Simulation summary

We ran r²SCAN+rVV10 on RbK(NH2)2 (Pm) and found that its average volume per atom is 13.7 Å³ per atom.
We ran r²SCAN on LaCo2Zn3 (Pmma, orthorhombic) and found that its average volume per atom is 16.6 Å³ per atom.
When YMgAu2Ga2 (P-3m1, trigonal) is calculated with r²SCAN, the average volume per atom is 19.2 Å³ per atom.
We ran r²SCAN on AuSc5Se4 (I4/m, tetragonal) and found that its average volume per atom is 20.7 Å³ per atom.
When HfZrCo2 (P4/mmm, tetragonal) is calculated with r²SCAN, the average volume per atom is 16.2 Å³ per atom.
When BaCdSb2 (I4/mmm, tetragonal) is calculated with r²SCAN+rVV10, the average volume per atom is 31.8 Å³ per atom.
We ran r²SCAN+rVV10 on CsPtS2 (Cmcm, orthorhombic) and found that its average volume per atom is 35.6 Å³ per atom.
We ran r²SCAN on EuTiN2 (Pmmn, orthorhombic) and found that its average volume per atom is 13.8 Å³ per atom.
We ran r²SCAN+rVV10 on K3IBr2 (P-3m1, trigonal) and found that its average volume per atom is 37.5 Å³ per atom.
We ran r²SCAN+rVV10 on GeSiAsP (P3m1) and found that its average volume per atom is 22.4 Å³ per atom.
We ran r²SCAN on LaYFe10 (Pmmm, orthorhombic) and found that its average volume per atom is 15.4 Å³ per atom.
We ran r²SCAN on SrAu6Zn6 (Immm, orthorhombic) and found that its average volume per atom is 17.1 Å³ per atom.
When Ag6AmF12 (P-1) is calculated with r²SCAN, the average volume per atom is 15.8 Å³ per atom.
When Hg2SeO2F2 (P2/c, monoclinic) is calculated with r²SCAN+rVV10, the average volume per atom is 17.3 Å³ per atom.
We ran r²SCAN on Ag5Zn4Sn (P4/mmm, tetragonal) and found that its average volume per atom is 16.9 Å³ per atom.
When C28H10F10 (P-1, triclinic) is calculated with r²SCAN+rVV10, the average volume per atom is 11.2 Å³ per atom. Experiment gives it a volume of 11.82 Å³/atom (160 K, diffraction).
We ran r²SCAN on SrMg4Si3 (P4/mmm, tetragonal) and found that its average volume per atom is 22.0 Å³ per atom.
When BiZrS2 (R-3m, rhombohedral) is calculated with r²SCAN, the average volume per atom is 24.5 Å³ per atom.
We ran r²SCAN+rVV10 on Ac2SeS2 (P-3m1) and found that its average volume per atom is 30.6 Å³ per atom.
We ran r²SCAN+U on YAgNiF6 (P-31c, trigonal) and found that its average volume per atom is 14.9 Å³ per atom.
We ran r²SCAN on LiNi2Si (Fm-3m, cubic) and found that its average volume per atom is 10.3 Å³ per atom.
When PdRh2Se4 (C2/m) is calculated with r²SCAN, the average volume per atom is 19.3 Å³ per atom.
We ran r²SCAN+U on Rb4NaPu3O12 (C2/m, monoclinic) and found that its average volume per atom is 16.1 Å³ per atom.
We ran r²SCAN on Y6Au5 (Immm, orthorhombic) and found that its average volume per atom is 24.7 Å³ per atom.